Within DFT (PBEsol), hexagonal TiSiC$_{2}$ (P6$_{3}$mc) is found to have a cell volume per atom of 11.6 Å³/atom.
In experiments on K2SnCl6 (Fm-3m), the volume is 27.45 Å³/atom (diffraction). cubic K2SnCl6 (Fm-3m) was studied in MACE-MPA-0+D3(BJ) (machine-learned potential), where its cell volume per atom equals 27.3 Å³/atom.
Within SevenNet-l3i5 (machine-learned potential), Cu2YGaS4 (I-4) is found to have a cell volume per atom of 21.3 Å³/atom.
Within DFT (PBE), tetragonal Ba$_{2}$TiSnO$_{6}$ (P4/mmm) ([001] axis strained uniaxially by +1.2%) is found to have a cell volume per atom of 13.9 Å³/atom.
Within r2SCAN meta-GGA, monoclinic Ti$_{2}$SiGe$_{3}$ (Pc) is found to have a cell volume per atom of 15.4 Å³/atom.
Within DFT-LDA, hexagonal InGaS$_{2}$ (P$\bar{6}$m2) is found to have a cell volume per atom of 22.8 Å³/atom.
orthorhombic Zn$_{5}$SSe$_{3}$Te (Imm2) ((001) plane strained biaxially by +1.5%) was studied in PET-OMAD-S (machine-learned potential), where its cell volume per atom equals 23.0 Å³/atom.
Experimentally, In2Te5 (C2/c) has a volume of 35.19 Å³/atom (diffraction). Within r2SCAN meta-GGA, tetragonal In$_{2}$Te$_{5}$ (I4/m) is found to have a cell volume per atom of 35.7 Å³/atom.
Within MACE-MPA-0 (machine-learned potential), NaInO2 (R-3m) is found to have a cell volume per atom of 12.9 Å³/atom.
As measured, unstrained SiC (24-layer polytype, R3m) has a volume of 10.37 Å³/atom (diffraction). Within Tersoff (force field), 24R-SiC ([0001] axis strained uniaxially by +1.5%) is found to have a cell volume per atom of 9.9 Å³/atom.
Within GFN1-xTB (tight binding), orthorhombic TaW$_{3}$Se$_{8}$ (Pmm2) is found to have a cell volume per atom of 18.5 Å³/atom.
Within MACE-MPA-0+D3(BJ) (machine-learned potential), InGa3TeSe3 (P3m1) (+3% biaxial strain in the (0001) plane) is found to have a cell volume per atom of 28.1 Å³/atom.
monoclinic Pt$_{2}$PdNiSi$_{4}$ (Pm) ((100) plane strained biaxially by -2.4%) was studied in MACE-MPA-0 (machine-learned potential), where its cell volume per atom equals 14.0 Å³/atom.
tetragonal RbCuMnS$_{2}$ (I$\bar{4}$m2) ((100) plane strained biaxially by +1%) was studied in SevenNet-l3i5 (machine-learned potential), where its cell volume per atom equals 22.4 Å³/atom.
DyNbS4 (I-4m2) (at 3 GPa) was studied in MACE-MPA-0 (machine-learned potential), where its cell volume per atom equals 23.8 Å³/atom.
Within MACE-MPA-0 (machine-learned potential), FeZn3Ni3Ge (P4mm) is found to have a cell volume per atom of 12.7 Å³/atom.
InAl5Sb6 (C222) was studied in DFT (PBEsol), where its cell volume per atom equals 30.1 Å³/atom.
rock-salt CaSe (Fm-3m) (+0.75% uniaxial strain along [110]) was studied in DFT (PBEsol), where its cell volume per atom equals 25.3 Å³/atom.
monoclinic ScCu$_{2}$InO$_{4}$ (C2/m) ((010) plane strained biaxially by +2%) was studied in MACE-MPA-0 (machine-learned potential), where its cell volume per atom equals 14.1 Å³/atom.
LaLuF6 (P2/m) was studied in DFT (PBE), where its cell volume per atom equals 16.1 Å³/atom.
Within revTPSS, monoclinic W$_{3}$Ru (P2/m) is found to have a cell volume per atom of 15.3 Å³/atom.
Within DFT (PBE), Co2ZrSi2 (I4/mmm) is found to have a cell volume per atom of 13.5 Å³/atom.
orthorhombic PdInSn (Amm2) was studied in PET-OMat-S (machine-learned potential), where its cell volume per atom equals 22.0 Å³/atom.
TiSiO4 (F-43m) (at 4 GPa) was studied in MACE-MPA-0+D3(BJ) (machine-learned potential), where its cell volume per atom equals 20.0 Å³/atom.